SevenNet-0 (machine-learned potential) gives MgNb$_{2}$O$_{6}$ (magnesium niobate) (Pbcn) a volume of 11.9 Å³ per atom. As measured, MgNb2O6 (Pbcn) has a volume of 11.31 Å³/atom (diffraction).
GGA-PBEsol gives CdMnSe2 (Cm) (+2.25% uniaxial strain along [001], other dimensions held) (remark: doubtful) a hole mass (harmonic mean over directions) of 0.398 m_e.
GGA-PBEsol predicts that the Fe-Co-Cu compound FeCo$_{2}$Cu (P4/mmm) has a formation energy of 0.08 eV per atom.
GGA-PBEsol gives MgGe$_{2}$SnTe$_{5}$ (P3m1) (-1.5% uniaxial strain along [0001]) a density of states within about 0.2 eV of the Fermi level of 0.570 states/eV per atom.
GGA-PBEsol predicts that rocksalt rubidium chloride (Fm$\bar{3}$m) has a static dielectric constant of 5.3. When it is measured, the static permittivity is 5 (at 2 MHz).
GW (G0W0 from PBE) gives stishovite (silica) (+0.75% shear strain between [110] and [001]) a computed smallest direct gap of 7.858 eV. Experiment gives unstrained SiO2 (P42/mnm) an optical gap of 8.75 eV (single crystal, 290 K, optical absorption threshold).
r2SCAN meta-GGA gives tantalum niobium oxide (TaNbO$_{5}$) (Pm) (remark: doubtful) a mean electron effective mass of 0.60 electron masses.
GGA-PBE predicts that Co (Fm-3m) has a net magnetic moment of 1.69 μB per atom. Measurements on it find a saturation moment per atom of 1.7 μB (fcc, bulk phase value).
HSE06@PBE predicts that GaAlSb2 (Cm) has a computed band gap of 0.96 eV.
PET-OMat-S (machine-learned potential) gives platinum cobalt iridium silicide (Pt$_{2}$CoIrSi$_{8}$) (R3m) a formation energy of -0.45 eV per atom.
GGA-PBE gives TaNbN2 (Imm2) (+2% uniaxial strain along [001]) a longest distance from Nb to its first shell of neighbours of 2.256 Å and a mean transverse strain of -0.401 %.
GGA-PBE gives monoclinic strontium carbide (-3% uniaxial strain along [001]) a lowest optical phonon at the zone centre (negative if imaginary) of 65.86 cm⁻¹, a mean electronic relative permittivity of 3.535 and a long-wavelength refractive index (mean over directions) of 1.880.
PET-OMAD-S (machine-learned potential) gives Cu2Al2Se3Te (C2) (+0.8% uniaxial strain along [100]) a volume of 22.7 Å³ per atom.
GGA-PBE predicts that niobium manganese silicide (Nb$_{2}$MnSi$_{6}$) (C222) (+3% biaxial strain in the (001) plane) has a lattice constant a of 4.771 Å, a lattice constant b of 8.465 Å, a lattice constant c of 6.446 Å, a density of 5.221 g/cm³, a mean distance to the nearest neighbour of 2.521 Å and a shortest distance from Nb to its first shell of neighbours of 2.564 Å.
GGA-PBEsol gives Mg$_{3}$PCl$_{3}$ (Pm$\bar{3}$m) a bulk modulus of 57 GPa.
optB88-vdW predicts that fcc copper (at 12 GPa) has a density of states within about 0.2 eV of the Fermi level of 0.275 states/eV per atom, a mean Fermi velocity of 11.68 10⁵ m/s, a Drude plasma energy (mean over directions) of 9.505 eV and a resistivity times mean free path, ρλ (mean over directions) of 6.405 10⁻¹⁶ Ω m². Experimentally, Cu (Fm-3m) at ambient pressure has a plasma energy of 8.76 eV (Drude fit to optical data).